DFT results

SrAlGaB2O7 [R3], -1.5% biaxial strain in the (0001) plane; DFT (r2SCAN); volume 14 Å³ per atom
Cd6ZnSe7 [R3m]; Stillinger-Weber (force field); shear modulus (Hill average) 30.54 GPa; Young's modulus (Hill average) 77.38 GPa; elastic constant C11 102.2 GPa; elastic constant C12 36.00 GPa; elastic constant C13 31.00 GPa; elastic constant C33 98.54 GPa
OsRuFe2P8 [C2/m], +2% uniaxial strain along [001]; SevenNet-0+D3(BJ) (machine-learned potential) (remark: without LO-TO splitting); highest zone-center phonon 424 cm⁻¹
ordered Sr0.75Ca1.25NF [Cm]; PET-MAD-S 1.6 (machine-learned potential); shear modulus (Hill average) 41.97 GPa; Young's modulus (Hill average) 103.2 GPa; highest zone-centre vibration of the computed cell 500.8 cm⁻¹; energy of mixing from Sr2NF and Ca2NF in the Fd-3m structure 23.87 meV/atom; Poisson's ratio (Hill average) 0.230; longitudinal speed of sound in a polycrystal 5.710 km/s
Ruddlesden-Popper Ba2ZrO4 [I4/mmm]; GW (G₀W₀@r²SCAN); calculated band gap 4.8 eV
ordered Ga0.8Al0.2P0.8Sb0.2 [Imm2], -2% biaxial strain in the (001) plane; GFN1-xTB (tight binding); volume 23 Å³ per atom
SrMgAu2Si2 [P-3m1], on the lattice of SrMgCu2Si2; HSEsol; density of states within about 0.2 eV of the Fermi level 0.288 states/eV per atom
ZnIn2HfO6 [R3]; rMS-RPBEl; electron effective mass 0.27 electron masses
Ti2RuSi2 [Immm], -0.8% biaxial strain in the (001) plane; DFT (r2SCAN); lattice constant a 3.744 Å; lattice constant b 5.048 Å; lattice constant c 7.669 Å; density 5.796 g/cm³; mean distance to the nearest neighbour 2.442 Å; shortest distance from Ru to its first shell of neighbours 2.326 Å
ordered HgSi0.5Ge0.5P2 [I-4]; PET-OMat-S (machine-learned potential); shear modulus (Hill average) 37.28 GPa; Young's modulus (Hill average) 94.86 GPa; elastic constant C11 106.6 GPa; elastic constant C12 50.59 GPa; elastic constant C13 54.25 GPa; elastic constant C33 93.57 GPa
Y6SbO12 [R-3]; DFT-LDA; density of states within about 0.4 eV of the Fermi level 0.513 states/eV per atom
ordered Sn0.5Ge0.5 [C2/m], at 8 GPa; DFT-LDA; volume 24 Å³ per atom
HfZr2SiO8 [P-42m]; DFT (PBEsol); bulk modulus 241 GPa
ordered Ge0.9Si0.1 [R3m]; PET-OMat-S (machine-learned potential); elastic constant C44 39.64 GPa; Poisson's ratio (Hill average) 0.195; Vickers hardness (empirical estimate) 6.680 GPa; longitudinal speed of sound in a polycrystal 4.927 km/s; transverse speed of sound in a polycrystal 3.033 km/s; elastic Debye temperature 347.6 K
B20 PdGa; DFT (PBEsol) (remark: doubtful); density of states within about 0.2 eV of the Fermi level 0.252 states/eV per atom
MnPtS4 [P-1]; PBE0 (remark: doubtful); calculated band gap 0.8 eV
Al7PSb6 [I-4m2]; SevenNet-0 (machine-learned potential); shear modulus (Hill average) 19.85 GPa; Young's modulus (Hill average) 53.07 GPa; elastic constant C11 83.35 GPa; elastic constant C12 34.44 GPa; elastic constant C13 43.85 GPa; elastic constant C33 76.09 GPa
MnAu2Ga [Fm-3m], -1.2% uniaxial strain along [110]; r²SCAN+rVV10; volume 16 Å³ per atom
LuScTi2O7 [C2]; DFT (PBEsol); shear modulus (Hill average) 45.30 GPa; Young's modulus (Hill average) 122.4 GPa; highest zone-centre vibration of the computed cell 850.6 cm⁻¹; energy of mixing from Lu2Ti2O7 and Sc2Ti2O7 in the C2/m structure 2.200 meV/atom; Poisson's ratio (Hill average) 0.351; longitudinal speed of sound in a polycrystal 6.422 km/s
ZnGaAlS2O2 [C2], -2% biaxial strain in the (001) plane; DFT (PBEsol); lowest optical phonon at the zone centre (negative if imaginary) 101.9 cm⁻¹
VCrSe2 [P-4m2]; MS-B86bl; density of states within about 0.4 eV of the Fermi level 0.264 states/eV per atom
RhAuSn2 [P-3m1]; DFT (r2SCAN); volume 21 Å³ per atom
TaTiN [P31m]; MACE-MPA-0 (machine-learned potential); volume 13 Å³ per atom
CsAgAsCl6 [C2]; TM; formation energy -0.9 eV per atom
zinc blende mercury sulfide, -0.5% uniaxial strain along [001]; optPBE-vdW; volume 27 Å³ per atom; vs expt.: unstrained HgS (F-43m): volume 25.05 Å³/atom (diffraction)
ZnAlBO4 [I-4], -0.8% biaxial strain in the (001) plane; DFT (r2SCAN); static dielectric constant 7
Ca8Zn3Ag [P422]; DFT (r2SCAN); formation energy -0.2 eV per atom
strontium orthoplumbate (Sr2PbO4) [P21/m], on the lattice of Sr2GeO4; DFT (PBEsol); calculated band gap 1.8 eV; vs expt.: Sr2PbO4 (Pbam): optical gap 1.75 eV (roughly, at room temperature, by diffuse reflectance, on a powder)
hafnium diselenide (HfSe2) [I-42d]; DFT-LDA; volume 29 Å³ per atom
Sn7STe6 [R-3m]; PET-OMAD-S (machine-learned potential); shear modulus (Hill average) 22.22 GPa; Young's modulus (Hill average) 57.25 GPa; elastic constant C11 73.29 GPa; elastic constant C12 22.29 GPa; elastic constant C13 38.86 GPa; elastic constant C33 59.64 GPa
rhombohedral barium titanate, +2.4% biaxial strain in the (0001) plane; hybrid DFT (HSE06); calculated band gap 4.1 eV; vs expt.: BaTiO3 (P4mm): band gap 3.3 eV (n-type)
BaSrBiSbO6 [R3]; DFT-LDA; volume 15 Å³ per atom